First-principles data

GW (G₀W₀@r2SCAN) run on Na₄Au₂PAs (space group Amm2) finished: theoretical band gap = 0.77 eV
DD-RSH-CAM run on NaLiZnSe₂ (space group P3m1) finished: theoretical band gap = 2.77 eV
HISS run on K₃LuBrCl₅ (space group P1), fixed Rb₃LuBrCl₅ cell finished: theoretical band gap = 6.54 eV
PBEsol run on zinc-blende cadmium(II) telluride, ε_biax = +2% in the (111) plane, all other strains zero finished: theoretical band gap = 0.47 eV; vs expt.: unstrained CdTe (zinc blende, F-43m): band gap 1.5 eV
vdW-DF-C09 run on Sr₂STe (space group P4/mmm), fixed Ba₂STe cell finished: theoretical band gap = 2.44 eV
rMS-RPBEl run on HfGeO4 (space group Cmmm), +3% biaxial strain in the (001) plane, other dimensions held finished: theoretical band gap = 1.62 eV
HSE06 run on CdAl₄P₄Te (space group R3m), ε_[112̄0] = -1%, uniaxial finished: theoretical band gap = 0.75 eV
LDA run on CuBO₂ (space group I4̄2d) finished: theoretical band gap = 1.00 eV
HISS run on SrRh₃Zn₂ (space group P6/mmm) finished: theoretical band gap = 0.00 eV
evGW0@r2SCAN run on Rb₂SeSO₅ (space group P1) finished: theoretical band gap = 7.35 eV
r2SCAN run on lithium tetrathiophosphate (space group I4̄2m) finished: theoretical band gap = 3.27 eV
vdW-DF run on Sr₂La₂O₂S₃ (space group C2/m) finished: theoretical band gap = 2.39 eV
r2SCAN run on InGaN₂ (space group P4̄m2), at 20 GPa finished: theoretical band gap = 1.05 eV; vs expt.: In0.5Ga0.5N (alloy, wurtzite, P63mc): band gap 1.75 eV (film, 295 K, optical absorption)
HSE06 run on AlGe2Sb (space group I-42d), on the lattice of GaGe2Sb finished: theoretical band gap = 0.80 eV
RS-DDH run on CaCd₂Zn₂Te₅ (space group R3m), ε_[0001] = +1.5%, uniaxial finished: theoretical band gap = 1.57 eV
optB88-vdW run on Pd3Ga2 (space group I4/mmm) finished: theoretical band gap = 0.00 eV
HSE06 run on GaAlAsBi (space group P3m1), fixed GaAlAsSb cell finished: theoretical band gap = 0.28 eV
AM05 run on LaSbAs (space group P6̄m2) finished: theoretical band gap = 0.00 eV
HSE12 run on Cu₂AgAl₃ (space group P4/mmm) finished: theoretical band gap = 0.00 eV
PBEsol run on PtAuAg₂ (space group P6̄m2) finished: theoretical band gap = 0.00 eV
HSE06 run on Mg₂Cd₃Se₃Te₂ (space group R3m), ε_[0001] = -2.4%, uniaxial finished: theoretical band gap = 1.32 eV
SCAN+rVV10 run on CsKWO2F4 (space group Cm) finished: theoretical band gap = 3.05 eV
HSE06 run on Ag₅AuCu₂ (space group I4/mmm) finished: theoretical band gap = 0.00 eV
rev-vdW-DF2 run on Mg3Hf3NiPd5 (space group Cmm2), at 4 GPa finished: theoretical band gap = 0.00 eV
HSE06 run on Nb₄Ni₄SiGe₃ (space group I4mm), ε_[110] = +1.5%, uniaxial finished: theoretical band gap = 0.00 eV
PBEsol run on BaLuO₆Br (space group P312), fixed BaLuO₆I cell finished: theoretical band gap = 0.86 eV
r2SCAN+rVV10 run on TaNbMn (space group Imma) finished: theoretical band gap = 0.00 eV
v2-sregTM run on WO3 (space group Pbcm) finished: theoretical band gap = 1.48 eV; vs expt.: WO3 (P21/c): band gap 2.7 eV (n-type)
RS-DDH run on Sr₂CaPbTe₄ (space group P2/m), ε_[001] = +1%, uniaxial finished: theoretical band gap = 2.90 eV
LDA run on Ca₂Bi₂O₇ (space group C2/m), fixed Ca₂V₂O₇ cell finished: theoretical band gap = 0.79 eV
HSE03 run on SrPbCd2O2S2 (space group P3m1), on the lattice of SrPbZn2O2S2 finished: theoretical band gap = 2.46 eV
r2SCAN run on W₃Cu (space group Pm3̄n) finished: theoretical band gap = 0.00 eV